Crystal & Symmetry & Case & Theory & Remark & Result & expt. \\
\hline
ordered In0.75Ga0.25Se & P3m1, #156 & +2.4% [1-100] uniaxial strain & HSE06@PBE & - & theoretical electronic band gap 0.74 eV & - \\
WP & P-6m2, #187 & - & BLYP & - & theoretical electronic band gap 0.00 eV & WP (Pnma): band gap 0 eV (a metal, no gap) \\
rock-salt SnSe & - & - & MACE-MPA-0 (machine-learned potential) & - & arithmetic mean of the Voigt and Reuss shear moduli 19.92 GPa; Young's modulus (Voigt–Reuss–Hill average) 52.46 GPa; c11 109.2 GPa; c12 16.87 GPa; c44 10.43 GPa; isotropic Poisson ratio (VRH) 0.317 & SnSe (Pnma): Young's modulus 26.4 GPa (ultrasonic pulse echo); SnSe (α, Pnma): shear modulus 16 GPa, Poisson's ratio 0.22 \\
TiAlN2 & P4/mmm, #123 & - & PET-OMat-S (machine-learned potential) & - & arithmetic mean of the Voigt and Reuss shear moduli 155.2 GPa; Young's modulus (Voigt–Reuss–Hill average) 377.6 GPa; c11 479.9 GPa; c12 96.85 GPa; c13 124.2 GPa; c33 357.4 GPa & Ti0.5Al0.5N (alloy): Young's modulus 450 GPa (film, sputtered coating, approximate value, residual stress -1.5 GPa) \\
ZrN & P6_3/mmc, #194 & ε_biax = -1.6% in the (0001) plane & DFT-r2SCAN & without LO-TO splitting & maximum zone-center phonon frequency (no LO-TO splitting) 624 1/cm & - \\
GePbC & P3m1, #156 & - & DFT-PBE & doubtful: it includes the strain energy of another functional's geometry & E_form 0.92 eV per atom & - \\
ZnCd & Pm-3m & at 1 GPa & DFT-r2SCAN & - & volume per atom 18.0 Å^3/atom & - \\
IrCo2PdSi8 & P4/mmm, #123 & - & DFT-PBE & - & ρ 6.195 g cm⁻³; average distance from each atom to its closest neighbor 2.355 Å; cell length a 3.847 Å; c-axis length 11.61 Å; average nearest-neighbor distance at the 8-coordinate Ir site 2.469 Å & - \\
HfZrS2Se2 & P-3m1, #164 & ε_biax = -2% in the (0001) plane & PBE+D3(BJ) & - & relative change in the (0001) interplanar spacing 0.898 % & - \\
Ag3Ni & Pm-3m, #221 & - & DFT-PBEsol & - & isotropic Poisson ratio (VRH) 0.373; longitudinal sound speed in the polycrystalline material 4.211 km/s; speed of sound (shear waves, polycrystal) 1.892 km/s; Debye temperature (elastic) 257.3 K & - \\
LiAu & I4_1/amd, #141 & - & SCAN & doubtful: it includes the strain energy of another functional's geometry & E_form -0.59 eV per atom & - \\
NbWSe3Te & P3m1, #156 & - & PBE+D3(BJ) & - & E_form -0.57 eV per atom & - \\
karrooite (MgTi2O5) & Cmcm, #63 & ε_biax = -2% in the (100) plane & DFT-r2SCAN & - & volume per atom 11.1 Å^3/atom & unstrained MgTi2O5 (Cmcm): volume 11.37 Å³/atom (diffraction) \\
wurtzite MgTe & P6_3mc, #186 & ε_biax = -2.4% in the (0001) plane & rSCAN & - & theoretical smallest direct gap 3.114 eV & unstrained MgTe (β, wurtzite, P63mc): band gap 3.49 eV (direct) \\
Zn2ZrTiO6 & C2/m & +2% biaxial strain in the (001) plane, other dimensions held & rigid-ion Morse (force field) & - & strain energy per atom 11.41 meV atom⁻¹; mean in-plane normal stress in the tension-positive convention 7.060 GPa & - \\
SbBAs2 & P-3m1, #164 & - & DFT (LDA) & - & density of states within about 0.2 eV of the Fermi energy 0.324 states/eV per atom & - \\
H4CoO2BrCl & Cm, #8 & spin-paired calculation & DFT-PBE & doubtful & length of lattice vector b 8.386 Å & - \\
W5MoN6 & P-6m2, #187 & - & PET-OMat-S (machine-learned potential) & - & E_form -0.25 eV per atom & - \\
MoPtS3Se & Pm & - & r2SCAN+D3(BJ) & - & ρ 6.786 g cm⁻³; average distance from each atom to its closest neighbor 2.366 Å; cell length a 5.842 Å; length of lattice vector b 3.295 Å; c-axis length 6.116 Å; angle β between the conventional lattice vectors a and c 104.3 deg & - \\
NbMoRuAu & F-43m, #216 & P = 2 GPa & SCAN & - & theoretical electronic band gap 0.00 eV & - \\
ordered Ta0.5Nb0.5P & P4/mmm, #123 & - & DFT-PBE & doubtful & density of states within about 0.2 eV of the Fermi energy 0.716 states/eV per atom; average vF 6.093 10⁵ m/s & - \\
ordered Sn0.2Si0.8C & P3m1, #156 & ε_biax = +1.6% in the (0001) plane & PET-OMAD-S (machine-learned potential) & without LO-TO splitting & maximum zone-center phonon frequency (no LO-TO splitting) 883 1/cm & - \\
LiPF6 & R-3, #148 & +3% biaxial strain in (0001), no Poisson relaxation & DFT-PBE & without LO-TO splitting & maximum zone-center phonon frequency (no LO-TO splitting) 767 1/cm & - \\
NiHfTa2O8 & P2, #3 & - & MACE-MPA-0 (machine-learned potential) & - & lowest zone-centre optic mode frequency (negative when imaginary) 86.93 1/cm & - \\
TiSi3O8 & P-4m2, #115 & - & DFT-r2SCAN & doubtful & CBM effective mass 3.68 m₀ & - \\
KCaBi & P4/nmm & - & SevenNet-0 (machine-learned potential) & - & E_form -0.67 eV per atom & - \\
Be3MgO4 & Pm, #6 & - & DFT-PBEsol & - & bulk modulus B 182 GPa & - \\
ordered Ge0.75Si0.25 & P-4m2, #115 & - & HSEsol & - & theoretical smallest direct gap 1.081 eV & - \\
CdHg3Se2Te2 & Pm & -1.2% biaxial strain in the (001) plane & DFT-PBEsol & - & largest Te–ligand distance in the first coordination shell 2.827 Å; relative change in the (001) interplanar spacing 1.047 % & - \\
rock-salt InSb & Fm-3m, #225 & +1% [111] uniaxial strain & DFT-r2SCAN & doubtful: the k-mesh, or the interpolation on it, may be too coarse & density of states within about 0.2 eV of the Fermi energy 0.606 states/eV per atom; average vF 9.752 10⁵ m/s & - \\
Sr2ZrSnO6 & Pmm2 & - & WC & - & theoretical electronic band gap 2.43 eV & - \\
Se & P3_121, #152 & - & PBE+D3(BJ) & - & volume per atom 24.4 Å^3/atom & volume 26.10 Å³/atom (diffraction) \\